lithium azide [C2/m, monoclinic]
functional: r²SCANh
heat of formation: -0.13 eV atom⁻¹
measured: formation enthalpy 10.79 kJ/mol, or 0.02797 eV/atom (thermochemical measurement)

Rb2PtAs2 [Cmcm]
functional: r²SCAN+rVV10
heat of formation: -0.60 eV atom⁻¹

zirconium titanate [Pc, monoclinic], (111)-oriented surface
functional: r²SCAN+rVV10
remark: may be polar
surface energy: 1.65 J/m^2

BaSbSe2F [P21]
functional: r²SCAN+rVV10
calculated band gap: 1.39 eV